Calculated properties

Nb₆Fe₈Ni₈Si₇ (Fm3̄m, cubic) | PBE | atomic volume 12.3 Å^3/atom
Ca2LaFeO6 (R-3), on the lattice of Sr2LaFeO6 | PBE | maximum atom-resolved spin moment 2.380 μB
Ga3Al5N8 (Cm), -1.5% biaxial strain in the (001) plane, other dimensions held | MACE-MPA-0 (machine-learned potential) | strain-induced change in total energy 6.616 meV per atom | average of the two in-plane principal stresses (tension taken as positive) -6.548 GPa
rock-salt KBr (Fm-3m), at 2 GPa | HSE06 | calculated energy band gap 5.73 eV [expt.: KBr (Fm-3m) at ambient pressure: band gap = 7.4 eV]